Computed values

Crystal, Space group, System, measured, Functional, Remark, Result
scandium aluminate (11-20) surface, R3c, film thickness 10.1 Å, -, DFT-PBEsol, -, surface energy σ 1.6 J m⁻²
manganese cobalt arsenide MnCoAs, Pmm2, "(1 0 0) facet, film thickness 8.8 Å", -, PET-OMat-S (machine-learned potential), -, surface energy σ 1.1 J m⁻²
ordered NiGe0.5Si0.5, Pmm2, -, -, DFT-PBEsol, -, bulk modulus B0 170 GPa
indium gallium aluminum phosphide InGaAlP3, P3m1, -, -, DFT-r2SCAN, doubtful: it includes the strain energy of another functional's geometry, formation energy from the elements -0.5 eV per atom
alpha-stannous oxide, -, "sheet, layer number N = 1", -, PBE+D3(BJ), -, energy of cleavage 0.5 J m⁻²
WMoTe4, Cm, "sheet, 3 layers", -, r²SCAN+D3(BJ), -, avg. NN distance rNN 2.719 Å; thickness t measured between outermost atomic centres 17.79 Å; average layer spacing d_avg 7.100 Å
SnGeS3, P21/c, "sheet, 2 layers thick", -, DFT-r2SCAN, -, electron affinity 3.9 eV
pyrite-type zinc diselenide (1 1 0) surface, -, film thickness 4.4 Å, -, HSE06@PBE, -, VBM depth below vacuum 5.8 eV
tantalum tetratelluride (1 0 0) surface, P4/mcc, film thickness 19.9 Å, -, DFT-r2SCAN, -, surface energy σ 0.1 J m⁻²
Mo2S2SeTe, P3m1, "Se_Te^{0}, 24-atom host supercell", -, PBEsol0, -, theoretical widest DOS gap near the Fermi level EF 1.528 eV; theoretical energy gap between occupied and unoccupied states 1.528 eV
cubic scandium mononitride, -, -, volume 10.94 Å³/atom (diffraction), DFT-PBE, -, average volume per atom 11 Å³/atom
aluminum indium gallium arsenide AlInGaAs3, Cc, -, -, DFT-r2SCAN, -, hole effective mass mh* harmonically averaged over directions 0.156 m_0
NiAs-type PtSn, P63/mmc, "Ga_Pt, sublattice concentration 1/16", -, DFT-PBEsol, -, "lattice parameter along the a axis 4.158 Å; unit cell dimension c 5.395 Å; doped-site bond distance d_avg, averaged over the 8 nearest neighbours 2.779 Å; relative variation of the volume per atom 0.799 %"
intermetallic MnFe2Co4Ni5, Pmmm, "Cu_Co (next to 4 Fe and 8 Ni), 12.5% Cu-doped", -, DFT-PBEsol, -, density of states within about 0.4 eV of the Fermi energy 1.040 states/eV per atom; spin polarisation of the electronic states near the Fermi level -17.02 %; total magnetization of the cell 30.63 Bohr magnetons; maximum local spin moment 2.709 Bohr magnetons
PbSiGe2 (1 0 0) surface, Pmn21, film thickness 8.4 Å, -, DFT-PBE, -, VBM depth below vacuum 4.6 eV
hafnium niobium nitride HfNbN2, P-3m1, "Bi_Nb, sublattice concentration 1/8", -, DFT-PBEsol, -, density of states within about 0.4 eV of the Fermi energy 0.257 states/eV per atom
FeB-type titanium monosilicide (1 0 0) surface, -, film thickness 13.1 Å, -, DFT-PBE, -, work function φ 3.0 eV
Ti2CN, P4/mmm, "Se_C, sublattice concentration 1/8", -, DFT-PBEsol, -, "lattice parameter along the a axis 3.049 Å; unit cell dimension c 4.312 Å; doped-site bond distance d_avg, averaged over the 6 nearest neighbours 2.343 Å; relative variation of the volume per atom 4.595 %"
gallium aluminum phosphide Ga2AlP3, Imm2, "(1 0 0) facet, film thickness 7.7 Å", -, SCAN, -, electron affinity 4.2 eV
zirconium tantalum carbide ZrTaC2, R-3m, -, -, DFT (LDA), -, density of states within about 0.4 eV of the Fermi energy 0.277 states/eV per atom
HfZrGe2O8, C2, "F_i^{0}, 24-atom host supercell", -, DFT-r2SCAN, -, theoretical widest DOS gap near the Fermi level EF 3.773 eV; theoretical energy gap between occupied and unoccupied states 0.589 eV
C11b molybdenum disilicide (0 0 1) surface, -, film thickness 15.6 Å, MoSi2 (I4/mmm): work function 4.73 eV, DFT-PBEsol, -, work function φ 4.5 eV
ordered Ta0.5Nb0.5N (11-20) surface, P-6m2, film thickness 7.4 Å, -, DFT-PBEsol, -, avg. NN distance rNN 2.091 Å; separation of the film's two opposite outermost atomic planes 5.861 Å; minimum nearest-neighbour distance 2.000 Å
β-germanium(IV) nitride, -, "C_N (site 2 of 2), sublattice concentration 1/16", -, MACE-MPA-0+D3(BJ) (machine-learned potential), -, ΔE_sub 2.5 eV
magnesium cadmium zinc sulfide MgCd2ZnS4, P3m1, "(11-20) facet, film thickness 4.0 Å", -, DFT-PBEsol, -, surface energy σ 0.4 J m⁻²
barium calcium antimonide BaCa2Sb2, P-3m1, -, -, DFT (LDA), -, lattice parameter along the a axis 5.092 Å; unit cell dimension c 8.139 Å
intermetallic TiCu, -, "(001) film, approximately 12 Å thick", -, DFT-PBE, -, density of states within about 0.2 eV of the Fermi energy 1.162 states/eV per atom
ordered Zr0.5Ti0.5N, P-6m2, -, -, DFT-PBE, -, lattice parameter along the a axis 3.075 Å; unit cell dimension c 5.311 Å; density ρ 6.380 g/cm^3; avg. NN distance rNN 2.198 Å; minimum nearest-neighbour distance 2.178 Å
BiSbSeTe2, C2/m, "sheet, 3 layers thick", -, HSE06@PBE, -, theoretical lowest direct band-gap energy E_dir 0.527 eV
PbCdTe2, R-3m, -, -, AM05, doubtful: it includes the strain energy of another functional's geometry, formation energy from the elements -0.3 eV per atom
ordered Sn0.25Si0.75 (11-20) surface, P3m1, H-terminated 6.0 Å slab, -, DFT-r2SCAN, -, slab thickness between the outermost non-H nuclei 4.219 Å; minimum interatomic distance excluding H atoms 2.356 Å
ordered ZrTe0.5Se1.5, -, sheet, -, MACE-MPA-0 (machine-learned potential), -, formation energy from the elements -1.2 eV per atom